1. In₇GaAs₆Sb₂ [No. 6], point defect V_In× (site 2 of 7), 32-atom cell: LDA computed energy gap between occupied and unoccupied states 0.000 eV
2. hexagonal gallium(II) telluride [No. 194]: LDA computed energy gap between occupied and unoccupied states 0.000 eV, computed largest eigenvalue gap in the neighborhood of the Fermi level 0.219 eV; vs measured: GaTe (P63/mmc): smallest direct gap = 1.45 eV (film, optical transmission)